DFT results

formula & space group & case & theory & result & measured \\
\hline
BrClK$_{6}$O$_{2}$ & Cmmm, #65 & - & r2SCAN & ΔH$_{f}$ -1.57 eV atom⁻¹ & - \\
YZr2Au3 & P4/mmm & - & OFR2 & reflectance at 589 nm 51.49 %; 589 nm refractive index 1.565; absorption index k at 589 nm 2.515; 193 nm refractive index 1.989; absorption index k at 193 nm 2.430 & - \\
Fe$_{4}$Ni$_{5}$ & I4/m, #87 & pressure: 15 GPa & PBEsol+DMFT & calculated band gap 0.00 eV & - \\
Cu2AlBS4 & Aem2 & - & SevenNet-0 (machine-learned potential) & modulus of rigidity (Hill average) 31.80 GPa; VRH-averaged elastic modulus E 85.04 GPa; frequency of the highest optical mode at Γ in the computed cell 658.6 cm-1; energy per atom referenced to the I$\bar{4}$ atomic arrangement 30.30 meV per atom; Voigt-Reuss-Hill Poisson ratio ν$_{VRH}$ 0.337; longitudinal sound velocity v$_{l}$ (polycrystalline) 5.920 km/s & - \\
Ag$_{2}$CuSbSe$_{4}$ & Pmm2, #25 & - & r2SCAN & electronic density of states near the Fermi level (within about 0.4 eV) 0.543 states/eV per atom & - \\
AlC$_{2}$GeTi$_{4}$ & P$\bar{6}$m2, #187 & - & HSE06 & electronic density of states near the Fermi level (within about 0.2 eV) 0.285 states/eV per atom; modulus of rigidity (Hill average) 132.4 GPa; VRH-averaged elastic modulus E 312.2 GPa; second-order elastic constant C$_{11}$ 345.7 GPa; second-order elastic constant C$_{12}$ 74.23 GPa; second-order elastic constant C$_{13}$ 74.01 GPa & - \\
austenite (Fe) & - & - & WC & magnetic moment per atom 2.54 Bohr magnetons per atom & Fe (fcc, Fm-3m): saturation moment per atom = 2.5 μB (film, metastable fcc, epitaxial, high-spin, lattice constant 3.65 A) \\
CdMgSe$_{2}$ & P4/mmm, #123 & - & BEEF-vdW & ΔH$_{f}$ -0.84 eV atom⁻¹ & - \\
Si2Ge3C & Cm & - & r2SCAN & d$_{avg}$ (Si site to first-shell neighbours) 2.010 Å & - \\
CuAl2-type BMo$_{2}$ & - & +1% [001] uniaxial strain & r2SCAN & cell volume per atom 12.2 Å3/atom & unstrained BMo2 (I4/mcm): volume = 12.15 Å³/atom (diffraction) \\
NaLa2TaO6 & P21/c & +3% shear strain between [010] and [001] & HSE06 & average nearest-neighbor distance ⟨d$_{NN}$⟩ 2.096 Å; min. O–1NN distance 1.973 Å; maximum first-shell bond length around oxygen 2.001 Å & - \\
Cr$_{2}$Mo$_{4}$Nb$_{3}$ & P$\bar{3}$m1, #164 & - & MACE-MPA-0 (machine-learned potential) & lowest optical phonon frequency at Γ (imaginary shown as negative) 124.2 cm-1 & - \\
MoSe$_{3}$Ta$_{2}$Te$_{3}$ & P3m1, #156 & at the lattice parameters of MoPt$_{2}$Se$_{3}$Te$_{3}$ & LDA+SOC & electronic density of states near the Fermi level (within about 0.2 eV) 0.733 states/eV per atom & - \\
CH$_{3}$Cl$_{3}$Sn & Pnma, #62 & - & r²SCAN0 & calculated direct gap E$_{g}$,dir 6.370 eV & - \\
Ag$_{2}$Cs$_{2}$HfSe$_{4}$ & C222, #21 & - & HSE06 & calculated direct gap E$_{g}$,dir 3.266 eV & - \\
Ba$_{3}$OP$_{2}$Zn & P4/mmm, #123 & - & MS-B86bl & cell volume per atom 32.1 Å3/atom & - \\
Pb2YFe3O8 & P4/mmm & - & PET-OMat-S (machine-learned potential) & cell volume per atom 13.1 Å3/atom & - \\
BIrO$_{3}$ & R$\bar{3}$c, #167 & - & PBEsol & bulk elastic modulus 249 GPa & - \\
C$_{4}$H$_{8}$N$_{2}$O$_{2}$Se & P$\bar{1}$, #2 & +1.5% [010] uniaxial strain & r²SCAN+rVV10 & cell volume per atom 9.5 Å3/atom & - \\
SrCd2F6 & C2/m & - & HSE03 & calculated direct gap E$_{g}$,dir 5.807 eV & - \\
hexagonal Gd$_{2}$O$_{2}$S & - & - & r2SCAN & magnetic moment per atom 2.80 Bohr magnetons per atom & - \\
IrCo & I41/amd & - & PBEsol+DMFT & highest long-lived on-site d-electron moment in the paramagnetic (PM) phase 0.405 μ_B; maximum short-time (τ = 0) d-shell moment 1.535 μ_B; quasiparticle mass enhancement 1/Z 1.526 & - \\
Pb$_{5}$S$_{5}$SeSn & P3m1, #156 & - & MACE-MPA-0 (machine-learned potential) & ΔH$_{f}$ -0.52 eV atom⁻¹ & - \\
alpha-CsPbI3 & Pm-3m & - & GLLB-SC & calculated direct gap E$_{g}$,dir 2.417 eV & - \\